Y2Mn3FeSi4 [P-4m2, tetragonal] (+4.5% shear deformation between [001] and [110]) was studied in LDA, where its net spin moment equals 0.58 μ_B/atom.

Experiment gives Mn0.80Pd1.20 (alloy, CuAuI type, P4/mmm) an ordered moment of 4.2 μB (for Mn, 298 K, neutron diffraction). Mn2Pd3 [I4/mmm, tetragonal] (120° spiral magnetic order) was studied in LDA, where its density of states within about 0.4 eV of the Fermi energy equals 0.561 states/eV per atom, its maximum local spin moment equals 3.667 μB and its ΔE vs. the calculation with initially parallel spins equals -76.34 meV per Mn atom.

Within r2SCAN, Cu2SiSe3 [Cc, monoclinic] is found to have a mean atomic volume of 20.7 Å³/atom.

LaNi7O12 [Im-3] was studied in PBEsol (remark: doubtful), where its mean atomic volume equals 9.2 Å³/atom.

Within HSE06, FeRh4AuGa2 [P4/mmm, tetragonal] ((001) biaxial strain, ε_∥ = +3%, ε_⊥ = 0) is found to have a calculated E_gap of 0.00 eV.

Experiment gives LaMnO3 (orthorhombic, Pnma) an ordered moment of 3.7 μB (for Mn, 4.2 K). Within PBEsol, lanthanum manganite [P4/mbm, tetragonal] is found to have a density of states within about 0.2 eV of the Fermi energy of 0.245 states/eV per atom, a spin polarisation near the Fermi level of -21.36 % and a maximum local spin moment of 3.007 μB.

MoCo4Pt [F-43m] (+3% biaxial strain in the (001) plane, other dimensions held) was studied in PBEsol (remark: doubtful), where its net spin moment equals 0.71 μ_B/atom.

In the lab, MoC (phase not stated) shows a formation enthalpy of -2 kcal/mol (298 K). Within OFR2, molybdenum monocarbide [P63/mmc, hexagonal] is found to have an E_form of -0.06 eV per atom.

Within SevenNet-l3i5 (machine-learned potential), Ti2Co3NiSi4 [C222] is found to have a bulk elastic modulus of 197 GPa.

C4H5BrClN3 [P-1] (at 1.5 GPa) was studied in r2SCAN+D3(BJ) (remark: doubtful), where its electron effective mass equals 3.95 m₀.

Within r2SCAN-L, ZrRuCoAl [F-43m, cubic] (cell parameters taken from ZrRuCoGa) is found to have a density of states within about 0.2 eV of the Fermi energy of 0.111 states/eV per atom and a maximum local spin moment of 0.018 μB.

Sn4Se3Te [Pm, monoclinic] was studied in GW (G₀W₀@r2SCAN), where its calculated E_gap equals 0.80 eV.

Within r2SCAN, CaPd3Ge [Imma] (on the lattice of BaPd3Ge) is found to have a mean nearest-neighbour (NN) spacing of 2.608 Å and an average Ca-site bond length (15 nearest neighbors) of 3.441 Å.

Zr6SnBi2 [P-62m, hexagonal] was studied in r2SCAN+SOC, where its mean atomic volume equals 23.7 Å³/atom.

TcCuF6 [R-3, rhombohedral] was studied in SCAN+rVV10 (remark: doubtful: the average over energy may be far from the value at the Fermi level itself, and can even change the other way), where its density of states within about 0.2 eV of the Fermi energy equals 1.475 states/eV per atom.

GaBr2I [C2/m, monoclinic] was studied in rev-vdW-DF2, where its minimum optical phonon frequency ω_min at the Γ point (imaginary modes negative) equals 47.99 1/cm.

Cu4Ag2PdIn3Sn2 [Pm, monoclinic] (+3% [001] uniaxial strain) was studied in PET-MAD-S 1.6 (machine-learned potential), where its energy difference ΔE with respect to the unstrained lattice equals 3.312 meV/atom and its σ_uniaxial (tensile > 0) equals 1.886 GPa.

Within LDA, Fe4PtPd [F-43m, cubic] (+1% [001] uniaxial strain) is found to have a mean atomic volume of 11.9 Å³/atom.

Within LDA, Cu2CoAl4 [P4/mmm, tetragonal] is found to have a density of states within about 0.2 eV of the Fermi energy of 0.398 states/eV per atom.

PdCo3SiGe3 [Cm, monoclinic] (under biaxial strain of -2.4% in the (100) plane) was studied in PBEsol, where its mean atomic volume equals 13.0 Å³/atom.

Within HSE06+D3, COSe [R3m, rhombohedral] is found to have a mean atomic volume of 25.7 Å³/atom.

CClN [I4mm, tetragonal] (at a pressure of 3 GPa) was studied in r2SCAN+D3(BJ), where its directionally averaged hole effective mass (harmonic mean) equals 1.201 m₀.

Within LDA+U, Cu2CoCrO4 [P-3m1] (spins 120° spiral) is found to have a net spin moment of 0.00 μ_B/atom.

LaNi2In [P63/mmc, hexagonal] was studied in MS-PBEl (remark: doubtful: it includes the strain energy of another functional's geometry), where its E_form equals -0.36 eV per atom.

As measured, In2Te3 (F-43m) at ambient pressure has a volume of 35.18 Å³/atom (diffraction). Bi2Te3-type indium(III) telluride (at a pressure of 0.5 GPa) was studied in rVV10, where its mean atomic volume equals 31.8 Å³/atom.

Ba2Fe3O5 [Immm, orthorhombic] was studied in SevenNet-0 (machine-learned potential), where its minimum optical phonon frequency ω_min at the Γ point (imaginary modes negative) equals 55.75 1/cm.

Within HSE06, Ba2RuFeO6 [Fm-3m] (-1.5% uniaxial strain along [111]) is found to have a maximum local spin moment of 4.169 μB.

SrScO3 [Pm-3m, cubic] was studied in WC, where its density of states within about 0.2 eV of the Fermi energy equals 0.959 states/eV per atom.

Within LDA, Al6Si5 [R-3c, rhombohedral] (+2% [0001] uniaxial strain) is found to have a directionally averaged hole effective mass (harmonic mean) of 0.333 m₀, an energy difference ΔE with respect to the unstrained lattice of 3.394 meV/atom and a σ_uniaxial (tensile > 0) of 2.909 GPa.

Within PBEsol, Ni2Cu7 [P-31m] is found to have a minimum optical phonon frequency ω_min at the Γ point (imaginary modes negative) of 108.6 1/cm.

Co4PdPt [Cm, monoclinic] was studied in HSE06, where its density of states within about 0.2 eV of the Fermi energy equals 0.279 states/eV per atom, its spin polarisation near the Fermi level equals -17.74 % and its maximum local spin moment equals 2.233 μB.

Ce2RhGe [P21/m, monoclinic] was studied in PBEsol, where its density of states within about 0.2 eV of the Fermi energy equals 2.410 states/eV per atom, its spin polarisation near the Fermi level equals 23.57 % and its maximum local spin moment equals 0.249 μB.